First-principles data

r2SCAN gives Si3C (space group P-3m1) an a of 3.404 angstrom, a cell parameter along the c axis of 11.73 angstrom, a density of 2.715 g/cm³, a mean nearest-neighbour distance of 2.024 angstrom, a minimum first-shell distance around C of 1.912 angstrom and a longest C–neighbour distance in the first coordination sphere of 2.041 angstrom. HSE06 gives Cs2CdZnF6 (space group Fm-3m) an a of 8.734 angstrom, a density of 5.560 g/cm³ and a mean nearest-neighbour distance of 2.308 angstrom. r2SCAN predicts that V5Mo (space group P-3m1) has an a of 4.253 angstrom, a cell parameter along the c axis of 5.214 angstrom, a density of 7.131 g/cm³, a mean nearest-neighbour distance of 2.561 angstrom, a minimum first-shell distance around V of 2.546 angstrom and a longest V–neighbour distance in the first coordination sphere of 3.051 angstrom. r2SCAN predicts that monoclinic Ag2VPO6 (space group C2/m) (+2% biaxial strain in the (010) plane) has an a of 12.58 angstrom, a unit-cell parameter b of 6.190 angstrom, a cell parameter along the c axis of 6.459 angstrom, a density of 5.198 g/cm³, a mean nearest-neighbour distance of 1.716 angstrom and a minimum first-shell distance around V of 1.625 angstrom. Experiment gives Ag2VPO6 (C2/m) a = 12.431, b = 6.298, c = 6.3 Å (single crystal, single-crystal X-ray diffraction, on the paper's own axes). HSE06 gives rhombohedral In2S3 (space group R-3c) an a of 6.587 angstrom, a cell parameter along the c axis of 17.67 angstrom, a density of 4.890 g/cm³, a mean nearest-neighbour distance of 2.561 angstrom, a minimum first-shell distance around In of 2.561 angstrom and a longest In–neighbour distance in the first coordination sphere of 2.706 angstrom. Experiment gives In2S3 (R-3c) a = 6.561, c = 17.57 Å (diffraction). Experiment gives In2S3 (β, I41/amd) a density of 4.613 g/cm³ (single crystal). HSE06 gives InAl3P2Sb2 (space group Cm) (-1% biaxial strain in the (001) plane) an a of 13.61 angstrom, a unit-cell parameter b of 4.148 angstrom, a cell parameter along the c axis of 7.306 angstrom, a density of 4.089 g/cm³, a mean nearest-neighbour distance of 2.459 angstrom and a minimum first-shell distance around Al of 2.362 angstrom. r2SCAN+D3(BJ) gives trigonal Zr2SSeTe2 (space group P3m1) (at 1 GPa) an a of 3.829 angstrom, a cell parameter along the c axis of 12.59 angstrom, a density of 5.699 g/cm³, a mean nearest-neighbour distance of 2.709 angstrom, a minimum first-shell distance around Te of 2.897 angstrom and a longest Te–neighbour distance in the first coordination sphere of 2.906 angstrom. HSE06 gives orthorhombic B5N3PAs (space group Imm2) an a of 2.850 angstrom, a unit-cell parameter b of 2.860 angstrom, a cell parameter along the c axis of 20.18 angstrom, a density of 4.078 g/cm³, a mean nearest-neighbour distance of 1.721 angstrom and a minimum first-shell distance around P of 1.844 angstrom. r2SCAN predicts that tetragonal TiIn3 (space group I4/mmm) has an a of 4.185 angstrom, a cell parameter along the c axis of 9.596 angstrom, a density of 7.751 g/cm³ and a mean nearest-neighbour distance of 2.959 angstrom. r2SCAN predicts that SnGe13 (space group I-4m2) has an a of 4.059 angstrom, a cell parameter along the c axis of 40.22 angstrom, a density of 5.327 g/cm³ and a mean nearest-neighbour distance of 2.477 angstrom. r2SCAN gives MnPd3 (space group R-3m) an a of 5.515 angstrom, a cell parameter along the c axis of 6.760 angstrom, a density of 10.47 g/cm³, a mean nearest-neighbour distance of 2.758 angstrom and an average nearest-neighbor distance around Mn (CN = 12) of 2.758 angstrom. r2SCAN predicts that orthorhombic Zr2Ta2SiGe (space group Imma) (+2% biaxial strain in the (001) plane) has an a of 5.540 angstrom, a unit-cell parameter b of 5.541 angstrom, a cell parameter along the c axis of 14.81 angstrom, a density of 9.424 g/cm³, a mean nearest-neighbour distance of 2.767 angstrom and a minimum first-shell distance around Zr of 2.815 angstrom.